Calculated properties

HSE06 run on La2Pd2O7 (Fd-3m), on the lattice of La2Ni2O7 finished: calculated Eg^dir = 2.856 eV
HSE06 run on monoclinic Pb7S5Se2 (C2/m), -1.5% biaxial strain in the (001) plane finished: calculated Eg^dir = 0.749 eV, ΔE vs. the undeformed cell = 3.801 meV per atom, direction-averaged in-plane stress σip (positive for tension) = -1.508 GPa
LDA run on monoclinic K2ZrTiO6 (Cm), +0.8% uniaxial strain along [100] finished: calculated Eg^dir = 2.387 eV
HSE06 run on hexagonal La3CuZrS7 (P63) finished: calculated Eg^dir = 2.944 eV, hole effective mass (harmonic mean over directions) = 1.176 m₀
DD-RSH-CAM run on monoclinic Sn2H2Cl4 (P21/c), at 1 GPa finished: calculated Eg^dir = 5.526 eV
vdW-DF run on Ge6SnSe8 (R-3), +1.2% shear strain between [1-100] and [0001] finished: calculated Eg^dir = 0.551 eV
LDA run on triclinic C7H3ClN2O2 (P-1), +1.6% uniaxial strain along [010], other dimensions held finished: calculated Eg^dir = 2.623 eV
DD-RSH-CAM run on Ba3V2O8 (R-3m), +1% uniaxial strain along [1-100] finished: calculated Eg^dir = 7.242 eV, median energy of optical transitions = 11.33 eV; vs measured: unstrained Ba3V2O8 (R-3m): band gap 3.57 eV (powder, UV-vis diffuse reflectance)
evGW0@PBEsol run on orthorhombic Ca3MgS4 (Cmmm) finished: calculated Eg^dir = 4.467 eV, median energy of optical transitions = 8.581 eV
HSE06+D3 run on monoclinic RhTeCl (C2/m), +2.4% shear strain between [001] and [010] finished: calculated Eg^dir = 1.790 eV, hole effective mass (harmonic mean over directions) = 1.430 m₀, ΔE vs. the undeformed cell = 1.346 meV per atom, τ = 0.768 GPa; vs measured: unstrained RhTeCl (C2/m): band gap 0.7 eV (295 K, transmission EELS excitation onset)
MGGAC run on tetragonal Cu3Al3SiSe8 (P-4) finished: calculated Eg^dir = 2.369 eV
HSE06 run on monoclinic SrZn2PbTe4 (P2/m) (remark: doubtful: the gap is so narrow that the bands may be crossed or inverted) finished: calculated Eg^dir = 0.911 eV
MS2 run on monoclinic InSbS2 (C2/m) finished: calculated Eg^dir = 0.938 eV
DD-RSH-CAM run on ilmenite-type MgGeO3 (R-3), -0.5% uniaxial strain along [1-100] finished: calculated Eg^dir = 7.930 eV; vs measured: unstrained MgGeO3 (Pbca): optical gap 5.68 eV (polycrystal, 295 K, diffuse reflectance)
HSE06 run on trigonal ZnS (zinc(II) sulfide) (P3m1), -0.8% biaxial strain in the (11-20) plane finished: calculated Eg^dir = 3.430 eV; vs measured: unstrained ZnS (zincblende, F-43m): band gap 3.8 eV (direct)
evGW0@r²SCAN run on orthorhombic CTe2 (carbon ditelluride) (Pbcn), at 0.5 GPa finished: calculated Eg^dir = 1.997 eV
PBEsol+D3 run on rhombohedral Li2TeBr6 (R-3) finished: calculated Eg^dir = 2.520 eV
r2SCAN run on Nb2O5 (Pnma) finished: calculated Eg^dir = 3.386 eV; vs measured: Nb2O5 (orthorhombic, Pbam): band gap 3.5 eV
HSE06 run on rhombohedral BSe (boron monoselenide) (R3m) finished: calculated Eg^dir = 3.988 eV
LC-ωPBE run on trigonal Pb2SnS2Te (P3m1) finished: calculated Eg^dir = 4.255 eV
B3PW91 run on Li2AgAsI6 (R-3), at 4 GPa finished: calculated Eg^dir = 3.080 eV
r²SCANh run on orthorhombic MgCd5S6 (C222) finished: calculated Eg^dir = 2.521 eV
HSE06+D3(BJ) run on triclinic C20H10N4O2 (P-1) finished: calculated Eg^dir = 1.825 eV, hole effective mass (harmonic mean over directions) = 2.861 m₀
evGW0@PBEsol run on rhombohedral perovskite BiAlO3, +2% biaxial strain in the (10-10) plane, other dimensions held finished: calculated Eg^dir = 4.120 eV
GLLB-SC run on GeSi5 (P-3m1), -1% uniaxial strain along [0001] finished: calculated Eg^dir = 1.478 eV
QSGW run on rock-salt YN (Fm-3m), -0.75% uniaxial strain along [001] finished: calculated Eg^dir = 1.817 eV; vs measured: unstrained YN (Fm-3m): smallest direct gap 1.45 eV (powder, optical absorption edge)
DD-r²SCANH run on monoclinic Sc2GeO5 (C2/c), +2% uniaxial strain along [010], other dimensions held finished: calculated Eg^dir = 7.381 eV
DD-RSH-CAM run on orthorhombic KBa2BiO5 (Immm) finished: calculated Eg^dir = 4.567 eV
HSE06+D3(BJ) run on C5H5ClIAs (P21/m), at 1 GPa finished: calculated Eg^dir = 3.149 eV
HSE06 run on tetragonal AgCu2PTe4 (I-42m) finished: calculated Eg^dir = 0.676 eV
PBEsol0 run on tetragonal Rb2SBr4 (I4/mmm), +1.5% shear strain between [100] and [001] finished: calculated Eg^dir = 3.881 eV
GW (G₀W₀@PBE) run on tetragonal CaWO4 (calcium tungsten oxide) (I41/a), +3% uniaxial strain along [001], other dimensions held finished: calculated Eg^dir = 6.125 eV